Within PET-OMAD-S (machine-learned potential), Ta3Mo4 [C2/m, no. 12] is found to have a formation energy per atom of -0.2 eV per atom. Ge3Sb2Se3Te3 [C2/m, no. 12] (+2.4% biaxial strain in the (001) plane) was studied in LDA, where its DOS within ~0.4 eV of E_F equals 0.314 states/eV per atom, its ΔE vs. the undeformed cell equals 9.999 meV per atom and its half-trace of the in-plane stress tensor (compression negative) equals 2.429 GPa. Within SevenNet-l3i5 (machine-learned potential), VO2 [I41/amd, no. 141] is found to have a mean atomic volume of 11 Å^3/atom. When VO2 (P21/c) is measured, the volume is 9.79 Å³/atom (diffraction). CdAgZn2 [Fm-3m, no. 225] was studied in MACE-MPA-0 (machine-learned potential), where its formation energy per atom equals 0.0 eV per atom. wurtzite SiC (-1% uniaxial strain along [1-100]) was studied in MEAM (force field), where its ΔE vs. the undeformed cell equals 1.194 meV per atom and its axial stress under uniaxial loading (tensile positive) equals -3.690 GPa. Mg2SnSiAs4 [C2, no. 5] was studied in PBE, where its electron effective mass m* equals 0.08 m_e. Ga4TeSe2S [R3m, no. 160] was studied in LDA (remark: doubtful: it includes the strain energy of another functional's geometry), where its formation energy per atom equals -0.5 eV per atom. Within PET-MAD-S 1.6+D3(BJ) (machine-learned potential), 4H-ZnS (-4.5% biaxial strain in the (0001) plane) is found to have a mean atomic volume of 18 Å^3/atom. Experiment gives unstrained ZnS (4-layer polytype, P63mc) a volume of 19.81 Å³/atom (diffraction). Within rev-vdW-DF2, MoReS4 [P-6m2, no. 187] is found to have a total magnetic moment per atom of 0.1 Bohr magnetons per atom. Mg2CdHgTe4 [Cm, no. 8] was studied in PBE (remark: doubtful: it includes the strain energy of another functional's geometry), where its formation energy per atom equals -0.6 eV per atom. Within PBE, GaAl2N3 [P63mc] is found to have a cell parameter a of 3.159 Å, a lattice parameter c of 15.32 Å, a D_calc of 4.158 g cm⁻³, an average nearest-neighbour interatomic distance of 1.917 Å, a shortest N–neighbor distance in the first coordination shell of 1.911 Å and a d_max from N to its first coordination shell of 1.988 Å. Fe5Ni2 [C2/m, no. 12] was studied in PBEsol, where its mean atomic volume equals 11 Å^3/atom. Within PET-OMat-S (machine-learned potential), Co3Ni4Cu3 [P3m1, no. 156] (-1% biaxial strain in the (0001) plane) is found to have a mean atomic volume of 11 Å^3/atom. Within LDA, VHfSi2 [Pmmm, no. 47] is found to have a wavenumber of the lowest-lying optical phonon at the Brillouin zone centre (negative if imaginary) of -72.28 cm⁻¹. Pd2Mg3 [P-3m1, no. 164] (on the lattice of Pd2In3) was studied in PBE, where its DOS within ~0.2 eV of E_F equals 0.388 states/eV per atom. TiTaTe4 [P-3m1, no. 164] (-1.5% uniaxial strain along [11-20]) was studied in PBE+D3(BJ), where its DOS within ~0.2 eV of E_F equals 0.595 states/eV per atom, its ΔE vs. the undeformed cell equals 1.787 meV per atom and its axial stress under uniaxial loading (tensile positive) equals -1.402 GPa. LaAs [P63/mmc, no. 194] (started as NiAs type) was studied in PBE+D3, where its mean atomic volume equals 30 Å^3/atom. As measured, LaAs (Fm-3m) has a volume of 29.09 Å³/atom (diffraction). Within PBE, a sheet of Al2SeS (-1% biaxial strain in its plane) is found to have a wavenumber of the lowest-lying optical phonon at the Brillouin zone centre (negative if imaginary) of 70.65 cm⁻¹. PbSn4 [I-4m2] was studied in MACE-MPA-0 (machine-learned potential), where its mean atomic volume equals 37 Å^3/atom. MgCd2ZnSe4 [I-4, no. 82] (-2.4% biaxial strain in the (001) plane) was studied in PBE, where its electron effective mass m* equals 0.11 m_e. TiS2 [P-3m1, no. 164] was studied in PET-MAD-S 1.6 (machine-learned potential) (remark: doubtful: it includes the strain energy of another functional's geometry), where its formation energy per atom equals -1.5 eV per atom. Experimentally, it has a formation enthalpy of -426.9 kJ/mol (powder, combustion calorimetry). ordered Sn0.375Si0.125Ge0.5 [P3m1, no. 156] (+1.5% biaxial strain in the (0001) plane) was studied in PBE+D3+SOC, where its DOS within ~0.2 eV of E_F equals 0.083 states/eV per atom. Within LDA (VWN), Sr2TiN2I2 [I4/mmm, no. 139] (at 10 GPa) (remark: doubtful: the gap is so narrow that the bands may be inverted) is found to have an electron effective mass m* of 0.52 m_e. In2PBr [Pmn21, no. 31] (+3% uniaxial strain along [100], other dimensions held) was studied in r2SCAN+rVV10, where its computed minimum vertical band gap equals 1.052 eV. TaSbO5 [Cmmm, no. 65] was studied in PBEsol, where its G_Hill equals 56.28 GPa, its polycrystalline Young's modulus (Hill) equals 148.6 GPa, its polycrystalline Poisson's ratio ν (Hill average) equals 0.320, its longitudinal sound speed in the polycrystalline material equals 6.584 km s⁻¹ and its transverse wave speed c_T in a polycrystalline solid equals 3.389 km s⁻¹. GaAl5Sb3As3 [Pm, no. 6] (+0.5% uniaxial strain along [001]) was studied in PBEsol, where its cell parameter a equals 7.241 Å, its lattice constant b equals 4.185 Å, its lattice parameter c equals 10.30 Å, its D_calc equals 4.228 g cm⁻³, its average nearest-neighbour interatomic distance equals 2.532 Å and its shortest Ga–neighbor distance in the first coordination shell equals 2.508 Å. Within PBEsol, Ag2GaAlO4 [P-3m1, no. 164] is found to have a mean atomic volume of 11 Å^3/atom. monoclinic Ba2BiTaO6 was studied in PBE, where its computed VBM–CBM gap equals 2.5 eV. In experiments on Ba2BiTaO6 (R-3), the band gap is 3.2 eV (film, 40 nm, optical absorption). Within r²SCAN, YSc4AlN6 [C2, no. 5] is found to have a mean atomic volume of 11 Å^3/atom. Within r²SCAN, ordered Ta0.5Nb0.5O2 [Pmmm, no. 47] (-0.5% uniaxial strain along [010]) is found to have a DOS within ~0.4 eV of E_F of 0.394 states/eV per atom, a ΔE vs. the undeformed cell of 0.552 meV per atom and an axial stress under uniaxial loading (tensile positive) of -2.413 GPa. SnGe3SeTe3 [Cm, no. 8] (+2% biaxial strain in the (001) plane) was studied in PBE, where its cell parameter a equals 14.49 Å, its lattice constant b equals 4.316 Å, its lattice parameter c equals 7.543 Å, its D_calc equals 5.746 g cm⁻³, its average nearest-neighbour interatomic distance equals 2.842 Å and its shortest Te–neighbor distance in the first coordination shell equals 2.854 Å. Ru3NiSi8 [Cmmm, no. 65] was studied in PW91, where its DOS within ~0.4 eV of E_F equals 0.482 states/eV per atom.